Calculated properties

formula & space group & system & method & remark & result & measured \\
\hline
Bi2Na2O2SSe & P4mm & - & DFT (PBEsol) & - & average ε∞ 8.336; n∞ (orientational average) 2.887; lowest zone-center optical phonon frequency (negative if imaginary) 11.09 cm^-1 & - \\
BaSr2LaO4 & Cm & - & r2SCAN meta-GGA & - & mean nearest-neighbour (NN) distance of barium for a coordination number of 6 2.766 Å; mean nearest-neighbour (NN) distance of strontium for a coordination number of 6 2.610 Å & - \\
InPd4Au & P3m1 & - & HSE06 hybrid DFT & - & E_form -0.18 eV atom⁻¹ & - \\
Cd2SnSiN4 & I-4 & - & DFT (PBEsol) & doubtful & static dielectric constant ε0 12.6 & - \\
CdV4GaC2 & P-6m2 & - & PET-OMAD-S (machine-learned potential) & - & bulk modulus B0 154 GPa & - \\
Cu2Mg2Sr & I4/mmm & - & HSE06 hybrid DFT & without LO-TO splitting & maximum zone-center phonon frequency (no LO-TO splitting) 243 cm^-1 & - \\
GaAl2CuLa & I4mm & under biaxial strain of +1.5% in the (001) plane & HSE06 hybrid DFT & - & lowest zone-center optical phonon frequency (negative if imaginary) 101.8 cm^-1 & - \\
AuTa4 & Fmmm & - & r2SCAN meta-GGA & - & density of electronic states g(E) within roughly 0.4 eV on either side of the Fermi level 0.891 states/eV per atom & - \\
MoW3S5Se3 & P3m1 & - & r2SCAN+D3(BJ) & - & unit cell dimension a 3.216 Å; cell length c 25.30 Å; ρ 7.658 g/cm3; average nearest-neighbor distance ⟨dNN⟩ 2.437 Å; shortest bond length from Mo to its first coordination sphere 2.411 Å; first-shell Mo bond distance (max.) 2.412 Å & - \\
Sn2Cu2Eu & C2/m & - & r2SCAN meta-GGA & - & E_form -0.41 eV atom⁻¹ & - \\
ZB InP & - & under biaxial strain of +2% in the (110) plane & HSE06 hybrid DFT & - & calculated Eg (direct) 1.051 eV; strain energy per atom 8.691 meV atom⁻¹; average in-plane stress (σxx + σyy)/2 (tensile > 0) 2.663 GPa & unstrained InP (zincblende, F-43m): band gap 1.42 eV \\
In4BAs3Sb2 & Cm & - & PET-OMat-S (machine-learned potential) & - & Voigt–Reuss–Hill shear modulus 26.67 GPa; VRH Young's modulus 68.00 GPa; ν (Hill average) 0.275; empirical Vickers hardness estimate 4.026 GPa; longitudinal wave velocity of the polycrystalline aggregate 3.947 km s⁻¹; polycrystalline transverse sound velocity 2.199 km s⁻¹ & - \\
Ti2BaO5 & C2 & - & r2SCAN meta-GGA & - & lowest zone-center optical phonon frequency (negative if imaginary) 73.36 cm^-1 & - \\
ScTa3Zr2 & P-62m & - & sX-LDA & - & density of electronic states g(E) within roughly 0.2 eV on either side of the Fermi level 1.007 states/eV per atom & - \\
SnAgSb & F-43m & +0.75% strain applied along the [001] axis & PET-OMat-S+D3(BJ) (machine-learned potential) & - & lowest zone-center optical phonon frequency (negative if imaginary) 67.23 cm^-1 & - \\
TiZrHfN3 & P3m1 & - & mBEEF & - & volume 10.9 Å3/atom & - \\
rutile TiO2 & P42/mnm & - & DFT (PBEsol) & - & calculated band-gap energy 1.83 eV & band gap 3.0 eV (rutile, bulk) \\
ZrCo2Sn & I4/mmm & - & HSE06 hybrid DFT & - & density of electronic states g(E) within roughly 0.4 eV on either side of the Fermi level 0.334 states/eV per atom; DOS spin polarization near EF -42.37 %; maximum spin magnetic moment on a single atom 1.527 μ_B & - \\
Cd2Zn2SSeTe2 & Fmm2 & - & HSE06 hybrid DFT & - & volume 28.0 Å3/atom & - \\
CoMo4P & I422 & - & HSE06 hybrid DFT & - & density of electronic states g(E) within roughly 0.2 eV on either side of the Fermi level 0.576 states/eV per atom & - \\
GePtO4 & Cmmm & - & MACE-MPA-0 (machine-learned potential) & - & bulk modulus B0 177 GPa & - \\
3R-InAgO2 & - & under biaxial strain of -0.8% in the (11-20) plane & M08-SO & - & calculated Eg (direct) 5.502 eV & unstrained InAgO2 (3-layer polytype, R-3m): smallest direct gap 3.0 eV (powder, diffuse reflectance) \\
Ti2Se & P63/mmc & under biaxial strain of -2.4% in the (0001) plane & DFT (PBEsol) & - & lowest zone-center optical phonon frequency (negative if imaginary) 96.66 cm^-1 & - \\
CsK4Cl5 & Immm & - & DFT (PBEsol) & - & volume 32.7 Å3/atom & - \\
Pb16Sr7Ba & Pm & - & PET-OMat-S (machine-learned potential) & - & volume 34.9 Å3/atom & - \\
Cu4Si & I4/m & +0.75% strain applied along the [001] axis & r2SCAN+rVV10 & - & volume 11.5 Å3/atom & - \\
WAlO4 & Cmmm & -3% uniaxial strain along [001] & HSE06 hybrid DFT & - & volume 9.7 Å3/atom & unstrained WAlO4 (C2/m): volume 9.78 Å³/atom (diffraction) \\
InMg2Y3 & P4/mmm & - & DFT-LDA & - & density of electronic states g(E) within roughly 0.2 eV on either side of the Fermi level 1.076 states/eV per atom & - \\
Al2AgLiSe3Te & P1 & - & PET-MAD-S 1.6 (machine-learned potential) & - & volume 25.4 Å3/atom & - \\
1T-HfSe2 & P-3m1 & +1.6% uniaxial strain along [1-100] & vdW-DF3-opt1 & without LO-TO splitting & maximum zone-center phonon frequency (no LO-TO splitting) 213 cm^-1 & - \\
SnSi6C & Pm & - & PET-OMat-S (machine-learned potential) & - & bulk modulus B0 88 GPa & - \\
WTaV2Ge8 & P-1 & - & PET-MAD-S 1.6 (machine-learned potential) & - & E_form -0.01 eV atom⁻¹ & - \\